DFT results

When In₂SnS₅ (P1) is calculated with TM, the hole effective mass mh* harmonically averaged over directions is 0.917 mₑ.
We ran r2SCAN on TiNiAl2 (P4/mmm) and found that its density of electronic states g(E) within roughly 0.2 eV on either side of the Fermi level is 0.452 states/eV per atom and its average electron speed at the Fermi level is 4.365 10⁵ m/s.
We ran PBEsol on γ-Cu3Sn (Fm-3m) (at 16 GPa) and found that its density of electronic states g(E) within roughly 0.2 eV on either side of the Fermi level is 0.193 states/eV per atom and its average electron speed at the Fermi level is 13.06 10⁵ m/s.
When Cd₂InBiO₆ (R3) is calculated with HSE06, the formation enthalpy is -1.14 eV/atom.
We ran PBEsol+SOC on Sb₂AsTe (C2/m) (remark: doubtful: it includes the strain energy of another functional's geometry) and found that its energy relative to the ordered R3̄m structure is 30.68 meV per atom.
When Hf₂FeSi (I4̄m2) is calculated with TM, the density of electronic states g(E) within roughly 0.2 eV on either side of the Fermi level is 0.774 states/eV per atom.
When In₃Ga₃PSb₅ (Pmm2) (-1.2% (001) biaxial strain) is calculated with r2SCAN, the a-axis length is 5.487 Å, the b is 5.537 Å, the cell parameter along the c axis is 9.879 Å, the mass per unit volume is 6.602 g/cc, the mean nearest-neighbour distance is 2.799 Å and the shortest center-to-vertex distance in the Sb coordination polyhedron is 2.611 Å.
When CsMg₃CdP₃ (Pmm2) is calculated with PBEsol, the formation enthalpy is -0.55 eV/atom.
We ran r2SCAN on Ru2RhNiAl4 (P4mm) and found that its GH is 117.1 GPa, its Young's modulus (Voigt–Reuss–Hill average) is 295.1 GPa, its elastic constant C11 is 336.4 GPa, its elastic constant C12 is 139.6 GPa, its elastic constant C13 is 132.7 GPa and its elastic constant C33 is 362.0 GPa.
We ran HSE06 on TaGaF₃ (Pm3̄m) (fixed VGaF₃ cell) (remark: doubtful: a missing or small moment may come from starting with too little spin, or none) and found that its density of electronic states g(E) within roughly 0.4 eV on either side of the Fermi level is 0.815 states/eV per atom.
When MgLi2SiS4 (I-42m) is calculated with r2SCAN-L, the average volume per atom is 19.6 Å³ per atom.
When ZnHfF₆ (P3̄1c) is calculated with HSE06, the calculated smallest valence-to-conduction band gap at the same k-point is 8.715 eV.
When Sn2SiGeO8 (Pmma) is calculated with HSE06, the average volume per atom is 10.2 Å³ per atom.
We ran HSE06 on FeZnPb₂O₆ (R3) and found that its calculated band gap Eg is 0.00 eV.
When HfTa₃Nb₄ (I4₁/amd) is calculated with PET-OMat-S (machine-learned potential), the GH is 19.56 GPa, the Young's modulus (Voigt–Reuss–Hill average) is 56.34 GPa, the Γ-point frequency of the computational cell's topmost phonon branch is 179.0 1/cm, the energy relative to the ordered P4/mmm structure is -1.898 meV per atom, the ν (Hill average) is 0.440 and the vL (polycrystal) is 3.884 km s⁻¹.
We ran PBEsol on Sr₂LaFe₃O₉ (P3̄m1) (-0.5% (0001) biaxial strain) and found that its density of electronic states g(E) within roughly 0.4 eV on either side of the Fermi level is 0.327 states/eV per atom, its spin polarization near EF is -51.49 %, its maximum local spin moment is 2.672 Bohr magnetons, its E(ε) − E(0) is 0.718 meV per atom and its avg. in-plane stress (+ = tension) is -1.841 GPa. In experiments on unstrained Sr2LaFe3O9 (P-3c1), the ordered moment is 2.53 μB (for Fe, 5 K, neutron powder diffraction).